Calculations on BaWO3 in Pm-3m with HSEsol yield an atomic volume of 12.8 Å³ per atom.
With HSE06 hybrid DFT, we obtain for Li2CdGeSe2Te2 in C2 an atomic volume of 27.6 Å³ per atom.
With WC, we obtain for Al1 Cu1 Se2 in P42/m, no. 84 an atomic volume of 24.9 Å³ per atom. In experiments on Al1 Cu1 Se2 (I-42d), the volume is 21.54 Å³/atom (diffraction).
With DFT-LDA, we obtain for ordered Mg0.25Cd0.75S0.75Se0.25 in P3m1, no. 156 (pressurized to 2 GPa) an atomic volume of 23.4 Å³ per atom.
With HSE06+D3, we obtain for Au1 Br1 S2 in C2221, no. 20 an atomic volume of 27.0 Å³ per atom.
With SevenNet-l3i5 (machine-learned potential), we obtain for Gd3 In1 O1 in P-4m2, no. 115 an atomic volume of 22.8 Å³ per atom.
With r2SCAN meta-GGA, we obtain for CrSi2-type TaGe2 an atomic volume of 16.0 Å³ per atom. Experimentally, it has a volume of 15.79 Å³/atom (diffraction).
Calculations on N1 Sc1 Zr1 in P-6m2, no. 187 with DFT (PBEsol) yield an atomic volume of 15.5 Å³ per atom.
Calculations on C4 Ge1 Hf1 Ti2 in P3m1, no. 156 with PET-OMat-S (machine-learned potential) yield an atomic volume of 13.6 Å³ per atom.
With PET-OMAD-S (machine-learned potential), we obtain for Au1 In1 Pd2 in P4/mmm, no. 123 an atomic volume of 16.2 Å³ per atom.
Calculations on MgCd2SSe2 in P3m1 with B3LYP yield an atomic volume of 22.3 Å³ per atom.
With DFT (PBEsol), we obtain for ordered SbP0.75As1.25Al in Cm, no. 8 an atomic volume of 25.8 Å³ per atom.
Calculations on ordered Cs0.5RbNa1.5Bi in R-3m, no. 166 with r2SCAN meta-GGA yield an atomic volume of 45.6 Å³ per atom.
With rigid-ion Morse (force field), we obtain for Ca1 O3 Sr2 in P-3m1, no. 164 (+1% (0001) biaxial strain) an atomic volume of 15.9 Å³ per atom.
With r2SCAN+D3(BJ), we obtain for CuF3 in C2/m an atomic volume of 12.0 Å³ per atom.
With SOGGA, we obtain for Co1 P2 W1 in P63/mmc, no. 194 an atomic volume of 12.7 Å³ per atom.
Calculations on BC8 Si (-2% (001) biaxial strain) with PET-OMat-S (machine-learned potential) yield an atomic volume of 17.9 Å³ per atom. As measured, unstrained Si (Ia-3) has a volume of 18.26 Å³/atom (diffraction).
Calculations on Hf1 In3 N4 in Pm-3m, no. 221 (+1.6% (110) biaxial strain) with DFT (PBEsol) yield an atomic volume of 12.9 Å³ per atom.
Calculations on Ag1 Ba2 in I4/mmm, no. 139 with HSE06 hybrid DFT yield an atomic volume of 45.1 Å³ per atom.
Calculations on Cl1 F5 Ti1 Zr1 in I4mm, no. 107 with DFT (PBEsol) (remark: not the ground state) yield an atomic volume of 18.4 Å³ per atom.
Calculations on Ba2 Cu2 S1 Se1 Te1 in Cm, no. 8 (+2% (001) biaxial strain) with r2SCAN meta-GGA yield an atomic volume of 26.6 Å³ per atom.
Calculations on Au1 Cl1 O2 Sr2 in R-3m, no. 166 with r2SCAN meta-GGA yield an atomic volume of 22.3 Å³ per atom.
With r2SCAN meta-GGA, we obtain for Al5 As4 Bi3 In2 in R3m, no. 160 an atomic volume of 28.2 Å³ per atom.
With HSE06 hybrid DFT, we obtain for Cs1 Li1 Mn1 Te2 in I-4m2, no. 119 (+1.6% (001) biaxial strain) (remark: not the ground state) an atomic volume of 34.1 Å³ per atom.
With MACE-MPA-0 (machine-learned potential), we obtain for Pt2Si in I4/mmm (-2% uniaxial strain along [001]) an atomic volume of 15.5 Å³ per atom. When unstrained Pt2Si (I4/mmm) is measured, the volume is 15.49 Å³/atom (diffraction).
With r2SCAN meta-GGA, we obtain for Se2 Te1 Zn3 in C222, no. 21 an atomic volume of 24.6 Å³ per atom.
Calculations on Ge2 Mo1 Nb1 Si2 in Amm2, no. 38 with rev-vdW-DF2 yield an atomic volume of 15.3 Å³ per atom.
With r2SCAN meta-GGA, we obtain for HfRhBi in F-43m an atomic volume of 21.6 Å³ per atom.
With DFT (PBEsol), we obtain for Al2 Mo1 Ni3 in P4/mmm, no. 123 an atomic volume of 12.0 Å³ per atom.
Calculations on ordered Ba0.875Ca0.125O in P-6m2, no. 187 with PET-OMat-S+D3(BJ) (machine-learned potential) yield an atomic volume of 20.0 Å³ per atom.
Calculations on rock salt InAs in Fm-3m, no. 225 with PET-OMat-S (machine-learned potential) yield an atomic volume of 23.8 Å³ per atom. Experiment gives InAs (F-43m) a volume of 27.79 Å³/atom (diffraction).
Calculations on Se4 Sn1 Ti1 in C2/m, no. 12 (-1.2% (100) biaxial strain) with HSE06+D3(BJ) yield an atomic volume of 22.5 Å³ per atom.